Simulation summary

At the PBEsol level, Nb3V2N5 (R-3m) (2 GPa) shows a V/N of 9.6 A^3/atom.
At the PET-OMAD-S+D3(BJ) (machine-learned potential) level, SrMg2Bi2 (P-3m1) (-1.2% uniaxial strain along [11-20]) shows a V/N of 29.5 A^3/atom.
At the AM05 level, Sc2GeSiO7 (Cm) shows a V/N of 12.0 A^3/atom.
At the PBE+D3(BJ) level, ordered InAs0.25P0.75 (P-43m) shows a V/N of 26.5 A^3/atom.
According to PET-OMat-S (machine-learned potential), B2 ThSb has a V/N of 28.8 A^3/atom. As measured, ThSb (Fm-3m) has a volume of 31.52 Å³/atom (diffraction).
At the PBE level, VMoO5 (I4mm) shows a V/N of 16.8 A^3/atom. When VMoO5 (P4/n) is measured, the volume is 13.30 Å³/atom (diffraction).
At the PBE level, Pd shows a V/N of 15.5 A^3/atom. When it is measured, the volume is 14.71 Å³/atom (diffraction).
At the PBE level, Ti3P2S3 (P-62m) (-1% equibiaxial strain in (0001)) shows a V/N of 16.7 A^3/atom.
At the PBEsol level, Zr3CN2 (Immm) (uniaxial strain ∥ [001]: +1%) shows a V/N of 12.1 A^3/atom.
At the PBEsol level, BaFe2P2Br2 (C2/m) shows a V/N of 21.8 A^3/atom.
At the rigid-ion Morse (force field) level, ZrO2 (Pca2_1) (+1% equibiaxial strain in (100)) shows a V/N of 11.6 A^3/atom. Experiment gives unstrained ZrO2 (Pca21) a volume of 11.28 Å³/atom (diffraction).
At the PBE level, ordered Sn0.5Si0.5Se2 (I-4) shows a V/N of 30.9 A^3/atom.
At the PBEsol level, cubic BaNbO3 shows a V/N of 13.5 A^3/atom. Measurements on it find a volume of 13.18 Å³/atom (diffraction).
According to rev-vdW-DF2, MgGe3O4 (I4mm) has a V/N of 14.5 A^3/atom.
According to PET-OMat-S (machine-learned potential), PbSi2C2Sn (P3m1) has a V/N of 18.2 A^3/atom.
At the PET-OMAD-S (machine-learned potential) level, ZnCl2 (Pna2_1) (uniaxial strain ∥ [010]: -0.8%) shows a V/N of 25.5 A^3/atom. In the lab, unstrained ZnCl2 (P21/c) shows a volume of 25.33 Å³/atom (diffraction).
At the PBE level, MgZnHfSiO6 (R3) shows a V/N of 10.3 A^3/atom.
At the rev-vdW-DF2 level, GaB5N4P2 (Amm2) shows a V/N of 12.2 A^3/atom.
At the PBEsol level, cubic perovskite CsCaBr3 (Pm-3m) shows a V/N of 35.8 A^3/atom.
According to PBEsol, CuSnF6 (R-3) has a V/N of 13.4 A^3/atom. In experiments on CuSnF6 (R-3), the volume is 13.12 Å³/atom (diffraction).
At the r2SCAN level, InGaO3 II shows a V/N of 11.5 A^3/atom. In the lab, InGaO3 (P63/mmc) shows a volume of 11.42 Å³/atom (diffraction).
At the PBE level, Ca2In2O5 (Ima2) (-0.5% biaxial strain in the (001) plane) shows a V/N of 14.5 A^3/atom.
According to LDA, NbMoS4 (P-6m2) (uniaxial strain ∥ [1-100]: +1%) has a V/N of 17.7 A^3/atom.
According to LDA, rock-salt CsF (Fm-3m) has a V/N of 24.7 A^3/atom. Measurements on CsF (Fm-3m) find a volume of 27.11 Å³/atom (diffraction).
At the LDA level, SnZnO2 (P4mm) shows a V/N of 16.1 A^3/atom.
At the PBEsol level, La2Ru3Pt3B4 (P6/mmm) shows a V/N of 13.8 A^3/atom.
According to PBEsol, SrGeCO (P3m1) has a V/N of 16.0 A^3/atom.
According to PET-OMat-S (machine-learned potential), Hf2NbVO8 (Cmm2) (uniaxial strain ∥ [100]: -3%) has a V/N of 12.0 A^3/atom.
According to PET-OMAD-S (machine-learned potential), NbZrN2 (P-6m2) has a V/N of 11.0 A^3/atom.
According to PBE, ordered Zr0.25Ti0.75N (Cmmm) (-0.8% equibiaxial strain in (001)) has a V/N of 10.2 A^3/atom.
According to LDA, 2H beta-GaSe (1 GPa) has a V/N of 22.9 A^3/atom. Experiment gives GaSe (P63/mmc) at ambient pressure a volume of 24.13 Å³/atom (diffraction).
According to vdW-DF-cx, hexagonal GeSb4Te7 (P-3m1) has a V/N of 31.2 A^3/atom.